First-principles data

At the PBE+U level, ordered SrZr₀.₅Ti₀.₅O₃ in I4/m, #87 shows a calculated Eg^dir of 2.986 eV.
At the PBE+D3(BJ) level, Ga4TeSe2S in P3m1 shows a hole effective mass mh* harmonically averaged over directions of 0.283 m0.
Experiment gives MoSe1.5Te0.5 (alloy, P63/mmc) an optical gap of 1.42 eV (1 layer, photoluminescence peak). According to r2SCAN+D3(BJ), ordered MoSe₁.₅Te₀.₅ in P3m1, #156 has a calculated bandgap of 0.7 eV.
According to PBE+D3(BJ), MoSSe in P-6m2 has a volume of 18 Å³ per atom.
At the PBEsol level, Pb₂SnTiO₆ in Pmm2, #25 (+1.6% biaxial strain in the (001) plane) shows a calculated bandgap of 1.7 eV.
Experiment gives unstrained BaMn2As2 (tetragonal ThCr2Si2-type, I4/mmm) an ordered moment of 3.88 μB (for Mn, 10 K, neutron powder diffraction). At the PBEsol level, BaMn2As2 in I4/mmm (+0.5% biaxial strain in the (001) plane) shows a highest spin moment of any atom of 3.226 μB, a strain-induced change in total energy of 0.262 meV/atom and an average in-plane stress (σxx + σyy)/2 (tensile > 0) of 0.477 GPa.
According to r²SCAN, HfVO₄ in Cmmm, #65 (-1.5% uniaxial strain along [001]) has a highest spin moment of any atom of 1.030 μB.
At the LDA level, 1T-titanium disulfide in P3̄m1, #164 (-1% biaxial strain in the (0001) plane) shows a lowest Γ-point phonon frequency excluding acoustic modes (imaginary reported as negative) of 209.2 cm⁻¹.
According to PBE, ordered Mg₀.₅Cd₀.₂₅Zn₀.₂₅O in P3m1, #156 (+3.6% biaxial strain in the (11-20) plane) has a strain along the (112̄0) plane normal of -3.245 %.
At the PBE level, Y2MnSe4 in Fd-3m shows a heat of formation of -1.5 eV/atom.
At the PBE+D3(BJ) level, NbW3Se5Te3 in Cm (+2% biaxial strain in the (100) plane) shows a length of lattice vector a of 26.41 Å, a lattice constant b of 3.467 Å, a cell parameter along the c axis of 6.005 Å, a ρ_calc of 8.823 g/cm^3, an average nearest-neighbour interatomic distance of 2.600 Å and a shortest center-to-vertex distance in the Te coordination polyhedron of 2.720 Å.
According to PET-OMat-S (machine-learned potential), CoNiSi in F4̄3m, #216 has a K0 of 161 GPa.
According to r2SCAN+rVV10, BAlAsSb in Pmm2, #25 has a density of states at the Fermi energy of 0.027 states/eV per atom.
At the r²SCAN level, InAlN2 in Pna21 (+1% uniaxial strain along [010]) shows a longest center-to-vertex distance in the N coordination polyhedron of 1.904 Å and an average lateral strain of -0.288 %.
At the PBE level, NiCu₂Zn in P4/mmm, #123 (-3% uniaxial strain along [001]) shows an average lateral strain of 1.204 %.
According to PBEsol, InGa₅P₃As₃ in Cm, #8 (-2.25% biaxial strain in the (001) plane) has a calculated Eg^dir of 0.638 eV.
At the PBE level, LaIr₃ in R3̄m, #166 (+1.6% biaxial strain in the (0001) plane, other dimensions held) (remark: doubtful: the average over energy may be far from the value at the Fermi level itself, and can even change the other way) shows an electronic density of states near the Fermi level (within about 0.4 eV) of 0.878 states/eV per atom.
Measurements on PbF2 (Fm-3m) find a formation enthalpy of -161.6 kcal/mol (β, 298 K). At the PET-MAD-S 1.6 (machine-learned potential) level, lead fluoride in Fm3̄m, #225 (started as Aea2) shows a heat of formation of -2.6 eV/atom.
According to PBEsol, cubic lanthanum titanium trioxide in Pm3̄m, #221 (at 4 GPa) has an electronic density of states near the Fermi level (within about 0.2 eV) of 0.378 states/eV per atom.
According to WC, NbSnBi in Cc, #9 has an electronic density of states near the Fermi level (within about 0.4 eV) of 0.464 states/eV per atom.
According to HSE06@PBE, ordered Sn₀.₇₅Ge₀.₂₅O₂ in Pmmm, #47 (-1% biaxial strain in the (001) plane) has a calculated Eg^dir of 2.776 eV.
In experiments on unstrained C (diamond, Fd-3m), the highest zone-centre phonon is 1332 cm⁻¹ (single crystal, Raman). According to rev-vdW-DF2, rhombohedral graphite (C) in R-3m (+2% biaxial strain in the (0001) plane) (remark: without LO-TO splitting) has a highest Γ-point phonon frequency of 1440 cm⁻¹.
According to SevenNet-l3i5 (machine-learned potential), ordered GaP₀.₈₇₅As₀.₁₂₅ in R3, #146 (-2% biaxial strain in the (0001) plane) has a strain-induced change in total energy of 5.996 meV/atom and an average in-plane stress (σxx + σyy)/2 (tensile > 0) of -2.509 GPa.
According to HSE06@PBE, WMoO6 in P4/n (+1% biaxial strain in the (001) plane) has a calculated bandgap of 1.9 eV.
According to PBE+D3, LuLiH₂F₂ in R3m, #160 (at 8 GPa) has a volume of 10 Å³ per atom.
At the PBE level, ordered Ta₀.₅Nb₀.₅MnRu₂ in R3̄m, #166 shows an electronic density of states near the Fermi level (within about 0.2 eV) of 0.751 states/eV per atom, a spin polarisation near the Fermi level of 71.30 % and a highest spin moment of any atom of 3.471 μB.
According to PBEsol, Al2PAs in R3m (+1.2% shear strain between [0001] and [1-100]) has a strain-induced change in total energy of 0.360 meV/atom and a σ_shear of 0.444 GPa.
At the PBEsol level, InSc₃O₆ in Cm, #8 shows an electron effective mass of 0.65 m0.
According to PBE0, ordered Hg₀.₅Zn₀.₅Se in P3m1, #156 has a calculated Eg^dir of 1.076 eV.
At the PBEsol level, LuAgV4O12 in P-1 (remark: doubtful) shows a hole effective mass mh* harmonically averaged over directions of 6.849 m0.
According to revTPSS, CrNbS₄ in P6̄m2, #187 (remark: doubtful) has an electronic density of states near the Fermi level (within about 0.2 eV) of 0.477 states/eV per atom.
Experimentally, PbO (P4/nmm) has a smallest direct gap of 2.84 eV (300 K, optical absorption). At the PBEsol+D3(BJ) level, alpha-PbO in P4/nmm shows a calculated Eg^dir of 1.937 eV.